First-principles data

monoclinic NiP2, +1.6% biaxial strain in the (100) plane, other dimensions held / LDA / lowest zone-center optical phonon frequency (negative if imaginary) 98.79 cm-1
Si2CGe (P-4m2) / PET-OMat-S (machine-learned potential) / lowest zone-center optical phonon frequency (negative if imaginary) 154.9 cm-1
2H-ZnS, +1.5% uniaxial strain along [1-100] / GGA-PBE / lowest zone-center optical phonon frequency (negative if imaginary) 67.36 cm-1 / average high-frequency dielectric constant 5.851 / polarization-averaged long-wavelength refractive index 2.419 [experiment: unstrained ZnS (cubic, F-43m): refractive index = 2.35 (at 633 nm, bulk, mean index); unstrained ZnS (phase not stated): electronic permittivity = 5.2 (optical dielectric constant)]
ordered Sc0.5In0.5N (R-3m), at 4 GPa / GGA-PBEsol / lowest zone-center optical phonon frequency (negative if imaginary) 142.0 cm-1 / average high-frequency dielectric constant 8.961
cubic LaAlO3, +2% biaxial strain in the (111) plane, other dimensions held / PET-OMat-S (machine-learned potential) / lowest zone-center optical phonon frequency (negative if imaginary) 92.25 cm-1
B2 Co1 Mn1 (Pmn21) / PET-OMat-S (machine-learned potential) / lowest zone-center optical phonon frequency (negative if imaginary) 200.9 cm-1
Li1 Mg1 Pt1 Sn1 (F-43m) / GGA-PBEsol / lowest zone-center optical phonon frequency (negative if imaginary) 120.3 cm-1
TaP (P-6m2) / PET-OMat-S (machine-learned potential) / lowest zone-center optical phonon frequency (negative if imaginary) 338.6 cm-1
ordered Si0.75Ge0.25O2 (Cmmm) / MACE-MPA-0+D3(BJ) (machine-learned potential) / lowest zone-center optical phonon frequency (negative if imaginary) 211.4 cm-1
SnHfSSe3, sheet / r²SCAN / lowest zone-center optical phonon frequency (negative if imaginary) 44.91 cm-1
In3 Rb1 Se2 (P6/mmm) / PET-OMAD-S (machine-learned potential) / lowest zone-center optical phonon frequency (negative if imaginary) -50.05 cm-1
ordered InP0.5As0.5 (P3m1) / GFN1-xTB (tight binding) / lowest zone-center optical phonon frequency (negative if imaginary) 31.02 cm-1
HgPtF6 (R-3m) / SevenNet-0 (machine-learned potential) (remark: doubtful: it relaxed to a cell whose proportions differ from the given one's by over 8%) / lowest zone-center optical phonon frequency (negative if imaginary) -42.07 cm-1
LiNbO3-type MgSiO3 / GGA-PBE / lowest zone-center optical phonon frequency (negative if imaginary) 270.9 cm-1 / average high-frequency dielectric constant 3.365 / polarization-averaged long-wavelength refractive index 1.835 / Δn (n_e − n_o) 0.011 [experiment: MgSiO3 (Pbca): electronic permittivity = 2.66 (along c, 60 K, polarised infrared reflectance); MgSiO3 (amorphous): refractive index = 1.5802 (at 589 nm, glass); MgSiO3 (enstatite, Pbca): size of the birefringence = 0.009 (single crystal, at 589 nm, natural gem mineral)]
ZrTi4N5 (I4/m) / MACE-MPA-0 (machine-learned potential) / lowest zone-center optical phonon frequency (negative if imaginary) 161.1 cm-1
CuAu-ordered In0.5Ga0.5P / GGA-PBE / lowest zone-center optical phonon frequency (negative if imaginary) 80.70 cm-1
Mo1 Se1 Te1 (P-6m2) / rev-vdW-DF2 / lowest zone-center optical phonon frequency (negative if imaginary) 26.49 cm-1
β-NiAl, +3.6% uniaxial strain along [001], other dimensions held / GGA-PBEsol / lowest zone-center optical phonon frequency (negative if imaginary) 281.2 cm-1
ordered Ga0.5Al0.5N (R3m), +1.5% uniaxial strain along [11-20] / GGA-PBEsol / lowest zone-center optical phonon frequency (negative if imaginary) 173.8 cm-1 / average high-frequency dielectric constant 5.213 [experiment: Ga0.5Al0.5N (alloy, P63mc): electronic permittivity = 4.4 (film, in the basal plane, infrared ellipsometry)]
grattarolaite (Fe3PO7) (R3m), -2.25% biaxial strain in the (0001) plane, other dimensions held / GGA-PBEsol (remark: not the ground state) / lowest zone-center optical phonon frequency (negative if imaginary) -35.01 cm-1
Ag1 Na1 O6 Ta2 (R3) / GGA-PBEsol / lowest zone-center optical phonon frequency (negative if imaginary) 36.12 cm-1
As2 Cd1 Pb1 (Aem2) / PET-OMAD-S (machine-learned potential) / lowest zone-center optical phonon frequency (negative if imaginary) 24.80 cm-1
Ir1 O2, sheet / r²SCAN / lowest zone-center optical phonon frequency (negative if imaginary) 422.4 cm-1
L10 NiZn, +0.5% uniaxial strain along [110] / GGA-PBE / lowest zone-center optical phonon frequency (negative if imaginary) 206.4 cm-1